1. KCdFBrCl (Pm), Pm order with 43% unlike pairs: DFT-r2SCAN calculated E_gap 4.05 eV
2. Sr4GeSeBr2 (#10): PBE0 calculated E_gap 1.13 eV
3. Ni5Ag2Sn (#139): vdW-DF-cx calculated E_gap 0.00 eV
4. SiSb4Se7 (#164): DFT-HSE06 calculated E_gap 0.31 eV
5. C20H20F6O4PS12 (#2), at 3 gigapascals: rVV10 calculated E_gap 0.00 eV
6. K2CdTiO4 (#82), sheared by +1.12% between the [001] and [110] axes: evGW0@PBEsol calculated E_gap 4.83 eV
7. AgSc4AlSe8 (#111), +2.4% uniaxial deformation along [100], cell otherwise fixed: DFT-HSE06 calculated E_gap 2.62 eV
8. CuZnGa2 (#63): HISS calculated E_gap 0.00 eV
9. C16H8N2 (#2), at 4 gigapascals: DD-PBE0 calculated E_gap 2.43 eV
10. AgCu3Se2 (#12): r²SCAN+SOC calculated E_gap 0.00 eV
11. IrCoCu2Al6 (P3m1): DFT (LDA) calculated E_gap 0.00 eV
12. CoNb6 (I4/mmm), +0.75% uniaxial strain along [001]: DFT-r2SCAN calculated E_gap 0.00 eV
13. tetragonal palladium monosulfide: DFT-HSE06 calculated E_gap 0.88 eV; vs observed: band gap = 1.6 eV (approximate, n-type)
14. cotunnite (lead dichloride) (#62), sheared by +0.75% between the [010] and [100] axes: DFT-r2SCAN calculated E_gap 4.30 eV; vs observed: PbCl2 (Pnma): band gap = 4.86 eV (probably a direct gap, at an unstated temperature, from optical spectra, on microcrystals embedded in NaCl)
15. KAgPtF6 (#149), +1% isotropic strain within the (0001) plane: OFR2 calculated E_gap 2.13 eV
16. TiSn4S10 (#164): PBEsol+DMFT calculated E_gap 0.66 eV
17. ordered GeTe0.5Se0.5 (#123), uniaxially strained by +0.5% along [110]: SCAN+rVV10 calculated E_gap 0.00 eV
18. ordered Pd5Se0.5S3.5 (#1), +2% uniaxial deformation along [010], cell otherwise fixed: DFT-HSE06 calculated E_gap 0.00 eV
19. UNi2Si2 (#139): HISS calculated E_gap 0.00 eV; vs observed: band gap = 0 eV (ThCr2Si2 type, a metal, no gap)
20. silver aluminum disulfide (#33), uniaxially strained by +3% along [001]: DFT-HSE06 calculated E_gap 3.17 eV; vs observed: unstrained AgAlS2 (I-42d): band gap = 3.13 eV (single crystal, room-temperature gap)
21. carbon bisulfide (#64), -0.8% isotropic strain within the (001) plane: CAM-B3LYP calculated E_gap 7.07 eV
22. In4Al3Sb7 (#160), +3% isotropic strain within the (0001) plane: DFT-PBEsol (remark: doubtful: the gap is so narrow that the bands may be crossed or inverted) calculated E_gap 0.05 eV
23. AgCuAl2Se4 (#38): DFT-PBEsol (remark: doubtful: it relaxed to a cell whose proportions differ from the given one's by over 8%) calculated E_gap 0.55 eV
24. Ti2NbS3Te3 (#156): optB88-vdW calculated E_gap 0.00 eV
25. WMo2O8 (C2/m): DFT-HSE06 calculated E_gap 0.00 eV
26. Y2Bi4O9 (#12): HSE12s calculated E_gap 1.97 eV
27. CsKAs3 (#69), cell parameters taken from CsKSb3: DFT-HSE06 calculated E_gap 0.92 eV
28. Cd7ZnS6Se2 (P3m1): DFT-HSE06 calculated E_gap 1.77 eV
29. C18H8N4Te2 (C2/m), +2% biaxial strain in the (001) plane, other dimensions held: rVV10 calculated E_gap 0.00 eV
30. A15 Mo3Al, +0.75% isotropic strain within the (111) plane: DFT-r2SCAN calculated E_gap 0.00 eV; vs observed: unstrained Mo3Al (Pm-3n): band gap = 0 eV (a metal, no gap)
31. Lu2Pd3ZnSi4 (#115): DFT-r2SCAN calculated E_gap 0.00 eV
32. TiIrGe (#62): DFT-HSE06 calculated E_gap 0.00 eV; vs observed: band gap = 0 eV (a metal, no gap)